First-principles data

Measurements on Ga3 Se1 Te2 (alloy, C2/m) find a band gap of 1.78 eV (nanostructure, room-temperature photoluminescence).
Task: estimate the DFT-HSE06 result for orthorhombic Ga3 Se1 Te2 (space group Cmcm).
Answer: theoretical band-gap energy 1.26 eV